Computed values

With r²SCAN, we obtain for monoclinic zirconium(IV) oxide in P2₁/c, no. 14 (uniaxial strain ∥ [010]: -1.5%) a computed bandgap of 4.22 eV. In experiments on unstrained ZrO2 (P21/c), the band gap is 5.5 eV. With r²SCAN, we obtain for ordered GaTe₀.₅S₀.₅ in Fmmm, no. 69 (at 3 GPa) a maximum first-shell bond length around sulfur of 2.293 Å and a volumetric change of -8.681 %. Calculations on TiSiC₂ in R3m, no. 160 with rev-vdW-DF2 yield a m_h* (harmonic average over directions) of 1.415 m₀. Calculations on Ga4PAsSb2 in R3m with LDA yield a density of states within about 0.2 eV of the Fermi energy of 0.034 states/eV per atom. Calculations on ordered HgS₀.₅Te₀.₅ in P4/mmm, no. 123 with PBE yield a density of 9.110 g/cc, an avg. NN distance r_NN of 2.933 Å, a unit-cell edge length a of 4.175 Å, a c-axis lattice parameter of 5.866 Å and an average distance from the Hg site to its 6 nearest neighbors of 2.946 Å. Calculations on TaSi₂CGe₂ in Imm2, no. 44 with optB86b-vdW yield a density of states within about 0.2 eV of the Fermi energy of 0.325 states/eV per atom. Calculations on NbReS₂Se₂ in P-6m2, no. 187 (under biaxial strain of -3% in the (0001) plane) with r2SCAN+D3(BJ) yield an ε_zz (z normal to the (0001) plane) of 0.371 %. Calculations on WCrGe₂Si₂ in Amm2, no. 38 (under biaxial strain of -2% in the (100) plane) with r²SCAN yield a V/N of 13.1 Å³/atom. With PBEsol, we obtain for ordered In₀.₅Al₀.₅N in P3m1, no. 156 a V/N of 12.9 Å³/atom. With HSE06@PBE, we obtain for ordered YGa₀.₅Al₁.₅N₃ in Cm, no. 8 a computed bandgap of 3.15 eV. With r²SCAN, we obtain for CSi₅ in P3m1, no. 156 a V/N of 16.7 Å³/atom. With PBE, we obtain for ordered Cd₀.₂₅Zn₀.₇₅Se in Cm, no. 8 (at 12 GPa) a m_h* (harmonic average over directions) of 0.299 m₀.